DFT results

With r2SCAN+rVV10, we obtain for In₂GeTe₄ [I4̄2m] an absorption of a small sphere in water (400 to 700 nm) of 8.0 μm²/μm³ and an absorption of a small sphere in water (700 to 1350 nm) of 2.3 μm²/μm³.
With r2SCAN+rVV10 shifted to the HSE06 gap, we obtain for CsThS₃ [C2/m] a refractive index at 589 nm (at 58° from c) of 2.24, a refractive index at 589 nm (at 24° from a) of 2.27 and a refractive index at 589 nm (along b) of 2.29.
With DFT (r2SCAN), we obtain for Ir₂PdZn₆ [P3̄1m] a width of hyperbolic range of 0.00 eV and a mean interband ε2 from 800 to 2500 nm of 36.
Calculations on Cs₂PtH₄ [P4₂/mnm] with hybrid DFT (HSE06) yield a calculated band gap of 4.39 eV.
With r2SCAN+U, we obtain for PuO(OH) [P2₁/m] an energy above hull of 66 meV/atom and a density of 9.17 g/cm³.
With DFT (r2SCAN), we obtain for La₂ScRh₃Sb₄ [P4̄m2] a plasma frequency of 3.02 eV, a rms Fermi velocity of 4.31 ×10⁵ m/s, a resistivity times mean free path of 25.0 ×10⁻¹⁶ Ω m², a lowest plasma frequency of 1.46 eV, a highest plasma frequency of 3.56 eV and a resistivity times mean free path along best axis of 18.7 ×10⁻¹⁶ Ω m².
Calculations on BaGe₅ [Imma] with DFT (r2SCAN) yield a volume of 23.8 Å³/atom. Experiment gives BaGe5 (Imma) a volume of 23.24 Å³/atom (293 K, diffraction).
Calculations on Ag₃(NO₃)₂(SCN) [P1̄] with r2SCAN + SOC yield a valence spin splitting of 0.00 meV, a valence spin splitting coefficient α of 0.00 eV Å, a conduction spin splitting of 0.00 meV and a conduction spin splitting coefficient α of 0.00 eV Å.
Calculations on Cr₂Co₂₁B₆ [Fm3̄m] with DFT (r2SCAN) yield a mean Bader basin volume (Cr) of 10.3 Å³, a mean Bader basin volume (Co) of 10.3 Å³ and a mean Bader basin volume (B) of 7.4 Å³.
With r2SCAN+U, we obtain for MgCrO₃ [P1̄] an electrons per atom (filled shells, Cr 3d) of 3.9, a band centre from the valence band top (filled shells, Cr 3d) of -3.34 eV, an electrons per atom (filled shells, O 2p) of 5.1 and a band centre from the valence band top (filled shells, O 2p) of -3.38 eV.
Calculations on YRh₃Cu₂ [P6/mmm] with DFT (r2SCAN) yield a bulk modulus of 167 GPa.
Calculations on ordered Sr₀.₈₇₅Ca₀.₁₂₅ [P6̄m2] with DFT (r2SCAN) yield a density of 2.48 g/cm³.
Calculations on CeTiF7 [P21] with hybrid DFT (HSE06) yield a sizes of the largest moments within atomic spheres (Ce) of 0.93 μB.
Calculations on Y₂ZnGe₃ [Pnma] with DFT (r2SCAN) yield a field gradient Vzz (Zn) of 2.90 ×10²¹ V/m², a field gradient's asymmetry (Zn) of 0.17, a quadrupole coupling size (Zn) of 8.55 MHz and a highest NQR line (Zn) of 2.55 MHz.
Calculations on RhPtAuIn [Pmmm] with DFT (r2SCAN) yield a colour CIELAB (L*) of 80, a colour CIELAB (a*) of 1, a colour CIELAB (b*) of 5 and a colour CIELAB (C*) of 5.
Calculations on KCu₄Cl₇ [Pmn2₁] with r2SCAN+U+rVV10 yield a field gradient Vzz (K) of -0.35 ×10²¹ V/m², a field gradient's asymmetry (K) of 0.44, a quadrupole coupling size (K) of 0.516 MHz and a highest NQR line (K) of 0.266 MHz.